{"compound": "VNi5 intermetallic", "space_group": "F-43m, No. 216", "method": "HSE06", "remark": "without LO-TO splitting", "highest-frequency Γ mode without LO–TO splitting [cm^-1]": 482}
{"compound": "Y2ZnAl intermetallic", "space_group": "Amm2, No. 38", "method": "HSE06", "remark": "without LO-TO splitting", "highest-frequency Γ mode without LO–TO splitting [cm^-1]": 273}
{"compound": "Ag2ZnGa2", "space_group": "P-3m1", "method": "HSE12s", "remark": "without LO-TO splitting", "highest-frequency Γ mode without LO–TO splitting [cm^-1]": 207}
{"compound": "In2AlSb3 (indium aluminum antimonide)", "space_group": "C2221, No. 20", "method": "r2SCAN", "remark": "without LO-TO splitting", "highest-frequency Γ mode without LO–TO splitting [cm^-1]": 306}
{"compound": "TaAu", "space_group": "P4/mmm", "method": "EAM (force field)", "remark": "doubtful: it relaxed to a cell whose proportions differ from the given one's by over 8%; without LO-TO splitting", "highest-frequency Γ mode without LO–TO splitting [cm^-1]": 108}
{"compound": "ZrNi2P2 (zirconium nickel phosphide)", "space_group": "I4/mmm, No. 139", "system": "-1% biaxial strain in the (100) plane", "method": "HSE06", "remark": "without LO-TO splitting", "highest-frequency Γ mode without LO–TO splitting [cm^-1]": 504}
{"compound": "Hf2LiIn intermetallic", "space_group": "P4/mmm, No. 123", "method": "HSE06", "remark": "without LO-TO splitting", "highest-frequency Γ mode without LO–TO splitting [cm^-1]": 449}
{"compound": "CsYS2 (cesium yttrium sulfide)", "space_group": "R-3m, No. 166", "method": "PBEsol", "remark": "without LO-TO splitting", "highest-frequency Γ mode without LO–TO splitting [cm^-1]": 268}
{"compound": "Cu5Ga intermetallic", "space_group": "Cmmm, No. 65", "system": "+2% biaxial strain in the (001) plane, other dimensions held", "method": "PET-OMat-S (machine-learned potential)", "remark": "without LO-TO splitting", "highest-frequency Γ mode without LO–TO splitting [cm^-1]": 206}
{"compound": "Al4 As1 Bi2 Sb1", "space_group": "P2/m, No. 10", "system": "at 1.5 GPa", "method": "HSE06", "remark": "without LO-TO splitting", "highest-frequency Γ mode without LO–TO splitting [cm^-1]": 285}
{"compound": "ScGa2AlN4 (scandium gallium aluminum nitride)", "space_group": "Pmm2, No. 25", "method": "PBEsol", "remark": "without LO-TO splitting", "highest-frequency Γ mode without LO–TO splitting [cm^-1]": 713}
{"compound": "SrIrZn", "space_group": "P-6m2", "method": "HSEsol", "remark": "without LO-TO splitting", "highest-frequency Γ mode without LO–TO splitting [cm^-1]": 236}
{"compound": "Ru3Rh2Pt intermetallic", "space_group": "P3m1, No. 156", "method": "SevenNet-l3i5 (machine-learned potential)", "remark": "without LO-TO splitting", "highest-frequency Γ mode without LO–TO splitting [cm^-1]": 223}
{"compound": "wurtzite boron monophosphide", "space_group": "P63mc, No. 186", "system": "+0.75% biaxial strain in the (11-20) plane", "method": "PBEsol", "remark": "without LO-TO splitting", "highest-frequency Γ mode without LO–TO splitting [cm^-1]": 804, "observed": "unstrained BP (zinc blende, F-43m): highest zone-centre phonon = 794 cm⁻¹ (300 K, Raman scattering)"}
{"compound": "Na2SrPbBr6 (sodium strontium lead bromide)", "space_group": "R3, No. 146", "method": "PET-OMat-S (machine-learned potential)", "remark": "without LO-TO splitting", "highest-frequency Γ mode without LO–TO splitting [cm^-1]": 143}
{"compound": "LaYPtRh", "space_group": "Amm2", "method": "PBEsol", "remark": "without LO-TO splitting", "highest-frequency Γ mode without LO–TO splitting [cm^-1]": 148}
{"compound": "Hg4 Mg1 Se4 Te1", "space_group": "Imm2, No. 44", "method": "MACE-MPA-0 (machine-learned potential)", "remark": "without LO-TO splitting", "highest-frequency Γ mode without LO–TO splitting [cm^-1]": 251}
{"compound": "HfNb2 intermetallic", "space_group": "Cmcm, No. 63", "method": "PBEsol", "remark": "without LO-TO splitting", "highest-frequency Γ mode without LO–TO splitting [cm^-1]": 202}
{"compound": "LiTlS (lithium thallium sulfide)", "space_group": "P4/nmm, No. 129", "method": "rev-vdW-DF2", "remark": "without LO-TO splitting", "highest-frequency Γ mode without LO–TO splitting [cm^-1]": 413}
{"compound": "cubic gallium(III) nitride", "system": "at 8 GPa", "method": "r2SCAN", "remark": "without LO-TO splitting", "highest-frequency Γ mode without LO–TO splitting [cm^-1]": 579, "observed": "GaN (F-43m) at ambient pressure: highest zone-centre phonon = 552 cm⁻¹"}
{"compound": "CuGeF6", "space_group": "P-1", "system": "-0.5% biaxial strain in the (001) plane", "method": "HSE06", "remark": "without LO-TO splitting", "highest-frequency Γ mode without LO–TO splitting [cm^-1]": 674}
{"compound": "La4Mg3Ga intermetallic", "space_group": "R-3m, No. 166", "system": "-1.5% uniaxial strain along [1-100]", "method": "r2SCAN", "remark": "without LO-TO splitting", "highest-frequency Γ mode without LO–TO splitting [cm^-1]": 211}
{"compound": "Ti5Si (titanium silicide)", "space_group": "R32, No. 155", "method": "HSE12s", "remark": "without LO-TO splitting", "highest-frequency Γ mode without LO–TO splitting [cm^-1]": 401}
{"compound": "Al2 La1 Si1 Sn1", "space_group": "P3m1, No. 156", "method": "HSE06", "remark": "without LO-TO splitting", "highest-frequency Γ mode without LO–TO splitting [cm^-1]": 355}